Simulation summary

Formula & Space group & System & observed & Theory & Remark & Result \\
\hline
GaN (gallium mononitride) & - & +2% equibiaxial strain in (0001) & - & GFN1-xTB (tight binding) & - & ΔE vs. the undeformed cell 6.670 meV per atom; half-trace of the in-plane stress tensor (compression negative) 3.982 GPa \\
YLu2ScO6 & R3 & +1% (11-20) biaxial strain, out-of-plane dimension fixed & - & PBEsol & doubtful & hole effective mass (harmonic mean over directions) 1.204 m_0 \\
SiGe & Cm & - & - & r2SCAN & - & arithmetic mean of the Voigt and Reuss shear moduli 63.14 GPa; Young's modulus E in the Hill approximation 151.7 GPa \\
WVO4 & P2_1/c & ferromagnetic order & - & vdW-DF-cx & doubtful & heat of formation -2.43 eV per atom \\
Ba2ScTaO6 & P4/mmm & +1.5% [100] uniaxial strain & unstrained Ba2ScTaO6 (Fm-3m): band gap = 4.66 eV (powder, diffuse reflectance) & WC & - & theoretical smallest valence-to-conduction band gap at the same k-point 1.205 eV \\
Mg2CdZnO4 & P4/mmm & +1% equibiaxial strain in (110) & - & HSE06@PBE & - & theoretical band gap Eg 1.72 eV \\
Ni3Si5As & P3m1 & - & - & PBEsol & - & density of electronic states g(E) within roughly 0.2 eV on either side of the Fermi level 0.239 states/eV per atom \\
HfTi2SiO8 & Pmmm & at 2.5 GPa & - & LAK & - & atomic volume 10.5 Å³ per atom \\
cubic double perovskite Sr2CdWO6 & Fm-3m & - & - & PBEsol & - & ρ_calc 6.777 g/cm3; average distance from each atom to its closest neighbor 2.140 angstrom; cell parameter a 8.224 angstrom; average nearest-neighbor distance at the 6-coordinate Cd site 2.200 angstrom \\
Ge2SbAlTe5 & P3m1 & P = 0.5 GPa & - & rev-vdW-DF2 & - & cell parameter a 4.170 angstrom; cell length c 16.79 angstrom; ρ_calc 6.121 g/cm3; average distance from each atom to its closest neighbor 2.904 angstrom; shortest bond length from Ge to its first coordination sphere 2.912 angstrom; largest Ge–ligand distance in the first coordination shell 3.026 angstrom \\
cubic aluminum monophosphide & - & - & - & PBE & - & atomic volume 20.9 Å³ per atom \\
TaCoAl2 & I4/mmm & - & - & PET-OMat-S (machine-learned potential) & not the ground state & atomic volume 14.8 Å³ per atom \\
MoFe6Co & P-6m2 & - & - & PBEsol & - & ρ_calc 9.650 g/cm3; average distance from each atom to its closest neighbor 2.402 angstrom; cell parameter a 4.979 angstrom; cell length c 3.926 angstrom; average nearest-neighbor distance at the 12-coordinate Fe site 2.460 angstrom \\
TaW2 & Fmmm & +1.5% (001) biaxial strain, out-of-plane dimension fixed & - & SevenNet-0 (machine-learned potential) & - & lowest zone-centre optic mode frequency (negative when imaginary) 57.28 cm-1 \\
GaAlO3 & R3c & -3% equibiaxial strain in (0001) & - & PBE & - & hole effective mass (harmonic mean over directions) 1.403 m_0; ΔE vs. the undeformed cell 28.34 meV per atom \\
hexagonal diamond Si & P63/mmc & - & Si (cubic, Fd-3m): transverse speed of sound = 5.3 km/s; Si (diamond structure, Fd-3m): longitudinal speed of sound = 8433 m/s; Si (diamond type, Fd-3m): Debye temperature = 625 K & PBE & - & polycrystalline longitudinal sound velocity 8.650 km/s; aggregate shear-wave velocity VS 5.184 km/s; ΘD (elastic) 623.9 K \\
MgAl & R-3m & - & - & PBE & - & density of electronic states g(E) within roughly 0.4 eV on either side of the Fermi level 0.426 states/eV per atom \\
Gd4ZrNiBi9 & P2/c & - & - & PBE+U & - & magnetization M 0.00 μ_B/atom \\
B1 hafnium(IV) carbide & - & - & - & r2SCAN & - & atomic volume 12.4 Å³ per atom \\
Ta2NbC3 & P-6 & - & - & PBEsol & - & atomic volume 11.9 Å³ per atom \\
cubic perovskite caesium tin iodide & - & +2% axial strain along [001] at fixed cross-section & - & PBEsol & - & σ (uniaxial, tension positive) 0.803 GPa \\
In6PAs3Sb2 & P3m1 & -3.6% (0001) biaxial strain, out-of-plane dimension fixed & - & PET-MAD-S 1.6 (machine-learned potential) & - & ΔE vs. the undeformed cell 31.91 meV per atom; half-trace of the in-plane stress tensor (compression negative) -5.121 GPa \\
Li4Fe3NiO8 & R-3m & - & - & PBEsol & - & theoretical band gap Eg 0.00 eV \\
hcp molybdenum & - & - & - & WC & - & density of electronic states g(E) within roughly 0.2 eV on either side of the Fermi level 1.283 states/eV per atom; avg. Fermi velocity vF 5.217 10⁵ m/s \\
In2AlPAs2 & I-4m2 & using the In2GaPAs2 cell parameters & - & PBE & - & arithmetic mean of the Voigt and Reuss shear moduli 31.60 GPa; Young's modulus E in the Hill approximation 79.81 GPa; elastic stiffness coefficient c11 104.8 GPa; elastic stiffness coefficient c12 21.96 GPa; elastic stiffness coefficient c13 41.69 GPa \\
Zr3TiO8 & P-4m2 & - & - & PBEsol & - & heat of formation -3.38 eV per atom \\
MgSiN2 & R3m & -1.5% biaxial strain in the (0001) plane & unstrained MgSiN2 (wurtzite-derived orthorhombic, Pna21): highest zone-centre phonon = 1026 cm⁻¹ (powder, Raman) & PET-OMat-S+D3(BJ) (machine-learned potential) & without LO-TO splitting & ω_max(Γ) 1058 cm-1 \\
NbTiMoN3 & Amm2 & +0.8% equibiaxial strain in (001) & - & r2SCAN & - & largest Nb–ligand distance in the first coordination shell 2.210 angstrom; lattice strain Δd/d0 of the (001) planes -0.378 % \\
SnGeTe2 & P4/mmm & - & - & PET-OMat-S (machine-learned potential) & without LO-TO splitting & ω_max(Γ) 88 cm-1 \\
RuPd2NiSi4 & Pm & +1.2% [100] uniaxial strain & - & PBE & - & theoretical band gap Eg 0.00 eV \\
TiMoCo4 & F-43m & - & - & SevenNet-l3i5 (machine-learned potential) & without LO-TO splitting & ω_max(Γ) 393 cm-1 \\
ZrTi3Ge4Si4 & C2 & -0.5% [001] uniaxial strain & - & PBEsol & - & density of electronic states g(E) within roughly 0.4 eV on either side of the Fermi level 0.355 states/eV per atom; ΔE vs. the undeformed cell 0.402 meV per atom; σ (uniaxial, tension positive) -1.663 GPa \\